Simulation summary

1. cubic BaGaO3 [Pm-3m]: GGA-PBEsol average volume per atom 13 Å3/atom
2. tetragonal U2RhCd8 [P4/mmm]: r²SCAN average volume per atom 23 Å3/atom
3. hexagonal GeSe [P6_3/mmc], (10-10) plane strained biaxially by +2.4%: HISS average volume per atom 23 Å3/atom; vs experimental value: unstrained GeSe (Pnma): volume 22.91 Å³/atom (diffraction)
4. rhombohedral Bi3S4 [R-3m]: optB88-vdW average volume per atom 27 Å3/atom
5. rhombohedral CuVF6 [R-3]: r²SCAN average volume per atom 12 Å3/atom
6. AgNi3Al4 [P4/mmm]: GGA-PBEsol average volume per atom 13 Å3/atom
7. monoclinic Mg2Ni2Si3 [C2/m], ε_[100] = -1%, uniaxial: GGA-PBEsol average volume per atom 14 Å3/atom
8. trigonal Ba3FeSn2O9 [P-3m1], P = 5 GPa: GGA-PBEsol average volume per atom 13 Å3/atom
9. cubic TaCu3 [Fm-3m]: PET-OMAD-S (machine-learned potential) average volume per atom 13 Å3/atom
10. monoclinic Na5AgAs2S8 [Pm], ε_[010] = -0.75%, uniaxial: r²SCAN average volume per atom 26 Å3/atom
11. ilmenite NiTiO3 [R-3]: MACE-MPA-0 (machine-learned potential) average volume per atom 10 Å3/atom; vs experimental value: volume 10.08 Å³/atom (diffraction)
12. monoclinic ordered TiSe2.5S0.5 [Pm]: rev-vdW-DF2 average volume per atom 21 Å3/atom
13. V3GaO8 [Cm], spins alternating (010) planes: GGA-PBEsol average volume per atom 11 Å3/atom
14. cubic ordered Sc0.25Al0.75N [P-43m]: HSE average volume per atom 11 Å3/atom
15. hexagonal SnMg2F6 [P-62m], ε_[0001] = +0.5%, uniaxial: PET-OMat-S (machine-learned potential) average volume per atom 14 Å3/atom
16. monoclinic ordered Hf1.5Zr0.5O [C2/m]: r²SCAN average volume per atom 15 Å3/atom
17. tetragonal In5N3As2 [I4/mmm], P = 3 GPa: GGA-PBEsol average volume per atom 17 Å3/atom
18. Ca2H3Br [P-3m1], -0.8% uniaxial strain along [0001]: DFT-LDA average volume per atom 14 Å3/atom
19. trigonal Sc3As2Se [P-3m1]: GGA-PBEsol average volume per atom 20 Å3/atom
20. rhombohedral KNaSr2Cl6 [R3], (10-10) plane strained biaxially by -2.4%: GGA-PBEsol average volume per atom 30 Å3/atom
21. monoclinic YScNb3C4 [Cm], (001) plane strained biaxially by -2.4%: GGA-PBEsol average volume per atom 13 Å3/atom
22. monoclinic C2H7ClN4O5 [P2_1/c]: r²SCAN+D3(BJ) average volume per atom 9 Å3/atom
23. cubic Sr2MnReO6 [Fm-3m], P = 8 GPa: GGA-PBEsol (remark: doubtful) average volume per atom 11 Å3/atom
24. trigonal ordered GaP0.5Sb0.5 [P3m1], 50% unlike-species pairs, P3m1 ordering: GGA-PBEsol average volume per atom 24 Å3/atom